First-principles data

When Ba₃PaTa₅O₁₈ (P321) is calculated with DD-r2SCANH with spin-orbit coupling, the calculated band gap is 6.63 eV. We ran HSE on LiZr₂Sn₃TaO₁₃ (P2₁) and found that its calculated band gap is 5.34 eV. Experimentally, Zn2NBr (Pna21) has a band gap of 3.28 eV. We ran HSE on Zn2NBr (Pnma) and found that its calculated least direct gap is 3.31 eV, its calculated band gap with spin-orbit coupling is 3.27 eV, its density is 5.07 g/cm³ and its energy above competing phases is -62 meV/atom. We ran r2SCAN+U on NaCrF6 (R-3) and found that its calculated band gap is 0.85 eV. We ran r²SCAN on Ca₃Y₃Al₂ (Im-3m) and found that its net magnetic moment is 0.00 μB per atom. We ran r²SCAN on LaCu₆Ti₈O₂₄ (Pm-3) (remark: the magnetic order is undecided) and found that its net magnetic moment is 0.03 μB per atom. When HoSc₃Se (Pbcm) is calculated with a learned potential, on slabs that it relaxed and DFT didn't, the mean surface energy of the equilibrium shape, from slabs that a learned potential relaxed and DFT didn't is 0.86 J/m², the share of the equilibrium shape on its main form of face, from slabs that a learned potential relaxed and DFT didn't is 52 %, the flatness of the equilibrium shape, from slabs that a learned potential relaxed and DFT didn't is 1.98, the elongation of the equilibrium shape, from slabs that a learned potential relaxed and DFT didn't is 1.01 and the sphericity of the equilibrium shape, from slabs that a learned potential relaxed and DFT didn't is 0.81. We ran r²SCAN on TiVC (R-3m) and found that its volume is 11.9 Å³ per atom. We ran r²SCAN on wurtzite beryllium telluride (P6₃mc) and found that its change of the gap with temperature near 300 K at a fixed lattice, with r2SCAN's phonons is -0.300 meV/K. We ran r2SCAN+U ΔSCF, scaled to measurement on Li₄BaCa₂Si₂N₆ (C2/m) and found that its estimated energy of Ce³⁺'s lowest 4f-5d absorption is 2.24 eV. When Cd2Fe3RhO8 (R-3m) is calculated with r2SCAN+U, the shear modulus is 46 GPa and the Young's modulus is 127 GPa. We ran r²SCAN on Ru₁₅RhSi₁₆ (Fm-3m) and found that its formation energy is -0.64 eV per atom.